Simulation summary

Q: What does r²SCAN give for SnSiO4 [F-43m]?
A: The volume per atom is 22.2 A^3/atom.

Q: What does PET-MAD-S 1.6 (machine-learned potential) give for ordered Sc₀.₈In₀.₂N [R3̄m] (under uniaxial strain of -0.75% in the [112̄0] direction)?
A: The volume per atom is 11.5 A^3/atom.

Q: What does GGA-PBE give for NbVCSn [Pmm2] (at 10 GPa)?
A: The volume per atom is 16.2 A^3/atom.

Task: estimate the PET-OMat-S (machine-learned potential) result for KAg₂BN₂ [I4/mmm].
Answer: volume per atom 15.5 A^3/atom

Q: What does PET-OMAD-S (machine-learned potential) give for ZrTaTi₂Si₄ [Pmmm] (-1.2% (100) biaxial strain)?
A: The volume per atom is 15.2 A^3/atom.

Task: estimate the LDA result for Hf₆C₅ [C2/m].
Answer: volume per atom 13.0 A^3/atom

Task: estimate the GGA-PBEsol result for cubic potassium cobalt trifluoride.
Answer: volume per atom 13.1 A^3/atom
In the lab, it shows a volume of 13.49 Å³/atom (diffraction).

Q: What does SevenNet-l3i5 (machine-learned potential) give for TiMoCN [P3m1]?
A: The volume per atom is 10.4 A^3/atom.

Q: What does MACE-MPA-0 (machine-learned potential) give for KScHf2O6 [Pmm2]?
A: The volume per atom is 14.5 A^3/atom.

Task: estimate the SevenNet-0 (machine-learned potential) result for TaInSe₂ [P6̄m2].
Answer: volume per atom 24.2 A^3/atom

Task: estimate the r²SCAN result for In3NAsSb [P3m1] (at 0.5 GPa).
Answer: volume per atom 25.6 A^3/atom

Task: estimate the PET-OMAD-S (machine-learned potential) result for Li₂TaNbO₆ [R3] (+3% (0001) biaxial strain).
Answer: volume per atom 11.6 A^3/atom

Task: estimate the GGA-PBEsol result for spinel MgTi₂O₄.
Answer: volume per atom 10.7 A^3/atom

Task: estimate the GGA-PBEsol result for Li₂BiSbO₆ [R3].
Answer: volume per atom 11.0 A^3/atom

Q: What does GGA-PBEsol give for FeNiB₂ [Pmc2₁] (under uniaxial strain of -1.6% in the [010] direction)?
A: The volume per atom is 7.6 A^3/atom.

Task: estimate the GGA-PBEsol result for ordered CdSe₀.₆₂₅Te₀.₃₇₅ [P3m1] (-1% (0001) biaxial strain).
Answer: volume per atom 30.1 A^3/atom

Q: What does r²SCAN give for body-centered tetragonal indium metal (at 1 gigapascals)?
A: The volume per atom is 25.7 A^3/atom.
As measured, In (I4/mmm) at ambient pressure has a volume of 26.14 Å³/atom (diffraction).

Task: estimate the r²SCAN result for W₆PtPd [P4/mmm].
Answer: volume per atom 15.4 A^3/atom

Task: estimate the CHGNet 0.3.0 (machine-learned potential) result for chalcopyrite-type zinc tin diphosphide.
Answer: volume per atom 23.2 A^3/atom

Task: estimate the GGA-PBE result for tungstic oxide [Cmcm].
Answer: volume per atom 14.1 A^3/atom
When WO3 (P21/c) is measured, the volume is 13.24 Å³/atom (diffraction).

Task: estimate the GGA-PBEsol result for iron palladium [R3̄m] (ferromagnetic order).
Answer: volume per atom 13.2 A^3/atom

Q: What does PET-MAD-S 1.6+D3(BJ) (machine-learned potential) give for MgCd4ZnTe6 [Cm] (+1% biaxial strain in the (001) plane)?
A: The volume per atom is 33.4 A^3/atom.

Task: estimate the GGA-PBEsol result for SiGe [Iba2] (+1.2% biaxial strain in the (001) plane).
Answer: volume per atom 19.7 A^3/atom

Task: estimate the LDA result for rock-salt PbTe [Fm-3m].
Answer: volume per atom 32.1 A^3/atom
Experiment gives it a volume of 33.60 Å³/atom (diffraction).